According to DFT (PBEsol), WO3 (P4/nmm) (+3% uniaxial strain along [110], other dimensions held) (remark: without LO-TO splitting) has a top zone-centre optical mode of 981 cm-1.

According to EAM (force field), Al2CuTi (R3m) (remark: without LO-TO splitting) has a top zone-centre optical mode of 292 cm-1.

At the PET-MAD-S 1.6 (machine-learned potential) level, ordered CdS0.75Te0.25 (P3m1) (-3.6% biaxial strain in the (0001) plane, other dimensions held) (remark: without LO-TO splitting) shows a top zone-centre optical mode of 320 cm-1.

According to DFT (PBEsol), Sn3Na (Pm-3m) (on the lattice of NaPb3) (remark: without LO-TO splitting) has a top zone-centre optical mode of 141 cm-1.

At the DFT (PBEsol) level, Zn5MgSe3Te3 (P3m1) (+2.25% shear strain between [11-20] and [0001]) (remark: without LO-TO splitting) shows a top zone-centre optical mode of 282 cm-1.

At the DFT (PBEsol) level, rock-salt ZrC (Fm-3m) (at 10 GPa) (remark: without LO-TO splitting) shows a top zone-centre optical mode of 476 cm-1. As measured, ZrC (Fm-3m) at ambient pressure has a zone-centre TO phonon of 434 cm⁻¹ (zone-centre optical mode, TO and LO not distinguished).

According to PET-OMat-S (machine-learned potential), VTiO4 (I-4m2) (remark: without LO-TO splitting) has a top zone-centre optical mode of 596 cm-1.

According to DFT (PBE), MgY2Se4 spinel (remark: without LO-TO splitting) has a top zone-centre optical mode of 239 cm-1.

At the DFT (PBE) level, rock-salt HfC (Fm-3m) (remark: without LO-TO splitting) shows a top zone-centre optical mode of 427 cm-1.

At the PET-OMat-S (machine-learned potential) level, AlGaZn (R-3m) (remark: without LO-TO splitting) shows a top zone-centre optical mode of 237 cm-1.

According to GFN1-xTB (tight binding), 4H-Ge (remark: without LO-TO splitting) has a top zone-centre optical mode of 228 cm-1. In the lab, Ge (diamond, Fd-3m) shows a highest zone-centre phonon of 300.7 cm⁻¹ (single crystal, 298 K, Raman scattering).

At the SevenNet-0 (machine-learned potential) level, TiMo2NiSi4 (Pm) (remark: doubtful: it relaxed to a cell whose proportions differ from the given one's by over 8%; without LO-TO splitting) shows a top zone-centre optical mode of 414 cm-1.

At the DFT (PBE) level, ordered Mg0.5Zn0.5O (R-3m) (-1% uniaxial strain along [1-100]) (remark: without LO-TO splitting) shows a top zone-centre optical mode of 529 cm-1.

At the DFT (PBEsol) level, a 2D slab of MoSSe (+1% biaxial strain in its plane) (remark: without LO-TO splitting) shows a top zone-centre optical mode of 424 cm-1.

According to SevenNet-l3i5 (machine-learned potential), ordered PtGe0.25Si0.75 (R3m) (remark: without LO-TO splitting) has a top zone-centre optical mode of 329 cm-1.

According to PET-OMAD-S+D3(BJ) (machine-learned potential), TiAsCl (P3m1) (remark: without LO-TO splitting) has a top zone-centre optical mode of 307 cm-1.

According to Stillinger-Weber (force field), ordered Cd0.75Zn0.25S (P-43m) (+1% biaxial strain in the (001) plane) (remark: without LO-TO splitting) has a top zone-centre optical mode of 415 cm-1.

According to DFT (PBEsol), B1 PbTe (remark: without LO-TO splitting) has a top zone-centre optical mode of 46 cm-1. Measurements on it find a highest zone-centre phonon of 18 cm⁻¹ (rock salt, 5 K, optical spectroscopy).

According to SevenNet-l3i5 (machine-learned potential), Fe3AuNi8 (Pmmm) (remark: without LO-TO splitting) has a top zone-centre optical mode of 276 cm-1.

According to DFT (PBE), a 2D slab of MoTe2 (remark: without LO-TO splitting) has a top zone-centre optical mode of 286 cm-1.

According to PET-OMAD-S (machine-learned potential), Al3PAs2 (I-4m2) (remark: without LO-TO splitting) has a top zone-centre optical mode of 420 cm-1.

At the DFT (PBE) level, AlCl3 (Pm-3m) (remark: without LO-TO splitting) shows a top zone-centre optical mode of 263 cm-1.

According to DFT (PBE), matlockite-type BaFI (P4/nmm) (-2.25% uniaxial strain along [110], other dimensions held) (remark: without LO-TO splitting) has a top zone-centre optical mode of 243 cm-1.

According to DFT (PBEsol), rhombohedral BaTiO3 (R3m) (+3% biaxial strain in the (0001) plane) (remark: without LO-TO splitting) has a top zone-centre optical mode of 515 cm-1. Measurements on unstrained BaTiO3 (R3m) find a highest zone-centre phonon of 522 cm⁻¹ (single crystal, Raman scattering).